r²SCAN gives the (110) surface of Zn2Ti3O8 (space group P4332) an ionisation energy of 7.93 eV.
r²SCAN gives the hexagonal CuKSe(11-24) surface (space group P63/mmc) an ionisation energy of 3.28 eV.
r2SCAN+rVV10 predicts that the orthorhombic InBiS3(001) surface (space group Pnma) has an ionisation energy of 6.18 eV.
r2SCAN+rVV10 gives the tetragonal Ga2BaI6(101) surface (space group P42/m) an ionisation energy of 6.43 eV.
r2SCAN+rVV10 gives the 2H-WS2(0001) surface an ionisation energy of 5.53 eV. Measurements on WS2 (R3m) find an ionisation energy of 5.74 eV (film, 1 layer).
r2SCAN+rVV10 predicts that the (001) surface of orthorhombic Ba2SiO4 (space group Pnma) has an ionisation energy of 4.06 eV.
r2SCAN+U+rVV10 predicts that the monoclinic MoTaCa2O6(10-1) surface (space group P21/m) has an ionisation energy of 3.24 eV.
r²SCAN predicts that the orthorhombic AlCdSbSe(010) surface (space group Pmn21) has an ionisation energy of 4.93 eV.
r2SCAN+rVV10 gives the tetragonal Ga4GeAs2S(102) surface (space group I-42m) an ionisation energy of 5.26 eV.
r2SCAN+U gives the (100) surface of Ni2SiO4 (space group Pnma) an ionisation energy of 5.63 eV.
r2SCAN+rVV10 gives the orthorhombic MgNa2Br2Cl2(111) surface (space group Pbam) an ionisation energy of 6.83 eV.
r²SCAN gives the tetragonal Cd2HgMgSe4(102) surface (space group I-42m) an ionisation energy of 6.00 eV.
r²SCAN gives the half-Heusler PdYSb(100) surface (space group F-43m) an ionisation energy of 3.56 eV.
r2SCAN+rVV10 gives the rhombohedral BiRbS2(10-14) surface (space group R-3m) an ionisation energy of 4.56 eV.
r²SCAN predicts that the orthorhombic CaBaGe(101) surface (space group Pnma) has an ionisation energy of 2.33 eV.
r2SCAN+U+rVV10 gives the hexagonal AlAgO2(10-10) surface (space group P63/mmc) an ionisation energy of 5.38 eV.